First-principles data

1. trigonal Mo<sub>2</sub>VSnS<sub>8</sub> (P3m1), antimony-for-molybdenum substitution (Sb<sub>Mo</sub>) (site 1 of 2), 1 out of 6: rVV10 substitution energy E<sub>sub</sub> 3.95 eV
2. Co3Pd5Ni2 (P3m1), Rh substituting for Co (site 2 of 3), 11.1% Rh: r2SCAN meta-GGA electronic DOS in a window of about ±0.4 eV centered on the Fermi energy 1.059 states/eV per atom, spin polarization around the Fermi energy -63.43 %, total spin magnetic moment of the cell 26.67 Bohr magnetons, highest spin magnetic moment among all atomic sites 2.215 Bohr magnetons
3. hexagonal AuIn (P6<sub>3</sub>/mmc), (10-10) surface, 11.2 Å slab: HISS+SOC electronic DOS in a window of about ±0.2 eV centered on the Fermi energy 0.329 states/eV per atom
4. orthorhombic SiSe<sub>2</sub>: rev-vdW-DF2 heat of formation -0.37 eV per atom; vs lab value: formation enthalpy = -180 kJ/mol, or -0.61 eV/atom (298 K, thermochemical tables)
5. tetragonal GaGe<sub>2</sub>Sb (I-42d): r2SCAN meta-GGA electronic DOS in a window of about ±0.4 eV centered on the Fermi energy 0.044 states/eV per atom
6. triclinic Sn<sub>2</sub>Si<sub>4</sub>C<sub>3</sub>Ge<sub>3</sub> (P1), neutral silicon vacancy (V<sub>Si</sub>) (site 4 of 4), supercell of 24 atoms: r2SCAN meta-GGA maximum change in position of a host atom 1.775 Å
7. monoclinic Ge<sub>4</sub>SSe<sub>2</sub>Te (Pm), ultrathin sheet, 1 monolayer: rVV10 energy of cleavage 0.48 J/m²
8. orthorhombic CoGeTe (Pbca), neutral cobalt vacancy (V<sub>Co</sub>), supercell of 24 atoms: LC-ωPBE (remark: doubtful) total spin magnetic moment of the cell 0.000 Bohr magnetons, highest spin magnetic moment among all atomic sites 0.015 Bohr magnetons
9. trigonal YHBrI (P-3m1), ultrathin sheet, thickness of 2 layers: r2SCAN+rVV10 conduction band minimum below the vacuum level 2.86 eV
10. HfZrSn2S8 (I-4m2), (100) surface, 8.3 Å film: HSE06 hybrid DFT surface energy 0.26 J/m²
11. Ir7Co (Fm-3m), Rh substituting for Co, 1 in 4: mTASK electronic DOS in a window of about ±0.4 eV centered on the Fermi energy 0.836 states/eV per atom, spin polarization around the Fermi energy -0.63 %, highest spin magnetic moment among all atomic sites 2.376 Bohr magnetons
12. Cr<sub>8</sub>Ru<sub>5</sub>, slab model of the (10-11) surface, ≈8-Å-thick layer: HSE06 hybrid DFT electron work function 4.51 eV
13. tetragonal Ti<sub>2</sub>PtSi<sub>2</sub> (P4/mbm), (100) surface, 6.2 Å slab: r2SCAN+SOC (remark: doubtful: it includes the strain energy of another functional's geometry) surface energy 2.09 J/m²
14. tetragonal Sc<sub>2</sub>SbTe (P4/mmm): DFT (PBEsol) lowest q = 0 optical phonon frequency ν<sub>opt</sub> (minus sign if imaginary) 47.99 1/cm
15. rhombohedral Pb<sub>3</sub>SnO<sub>6</sub> (R-3), bismuth-for-tin substitution (Bi<sub>Sn</sub>), 1 out of 4: PET-OMAD-S (machine-learned potential) substitution energy E<sub>sub</sub> 2.09 eV
16. tetragonal Mg<sub>3</sub>Au<sub>2</sub>In (P4/mmm): DFT (PBEsol) electronic DOS in a window of about ±0.2 eV centered on the Fermi energy 0.340 states/eV per atom
17. tetragonal Zr<sub>5</sub>Rh<sub>4</sub>Cu (P4/mmm), (110) surface, 7.0 Å slab: r2SCAN+SOC (remark: doubtful: it includes the strain energy of another functional's geometry) surface energy 1.56 J/m²
18. trigonal CaZn<sub>2</sub>P<sub>2</sub> (P-3m1): r2SCAN meta-GGA calculated largest gap near E<sub>F</sub> 1.121 eV, calculated highest occupied to lowest unoccupied eigenvalue gap 1.121 eV
19. tetragonal LaPdAuGe<sub>2</sub> (P4/nmm): DFT (PBEsol) volume per atom 19.6 Å³ per atom
20. CaNbPd6 (P4/mmm): rev-vdW-DF2 (remark: doubtful) electronic DOS in a window of about ±0.4 eV centered on the Fermi energy 0.474 states/eV per atom
21. monoclinic Nb<sub>4</sub>Co<sub>5</sub>Ni<sub>3</sub> (Pm): PET-OMat-S (machine-learned potential) polycrystalline transverse sound velocity 3.057 km/s, Debye characteristic temperature from elastic data 434.9 K
22. monoclinic Re<sub>3</sub>S<sub>3</sub>Se<sub>2</sub>Te (Cm): r2SCAN+rVV10 electronic DOS in a window of about ±0.4 eV centered on the Fermi energy 0.353 states/eV per atom
23. tetragonal AuGeAs<sub>2</sub> (I-42d), gallium-for-gold substitution (Ga<sub>Au</sub>), 1 out of 8: r2SCAN meta-GGA electronic DOS in a window of about ±0.4 eV centered on the Fermi energy 0.353 states/eV per atom
24. orthorhombic Zr<sub>4</sub>Co<sub>5</sub>RhNi<sub>6</sub> (Fmmm): DFT (PBEsol) electronic DOS in a window of about ±0.4 eV centered on the Fermi energy 0.886 states/eV per atom, spin polarization around the Fermi energy -45.31 %, highest spin magnetic moment among all atomic sites 0.917 Bohr magnetons, formation energy referenced to the Pmmm phases of Zr<sub>2</sub>Rh<sub>3</sub>Ni<sub>3</sub> and Zr<sub>2</sub>Co<sub>3</sub>Ni<sub>3</sub> 3.362 meV atom⁻¹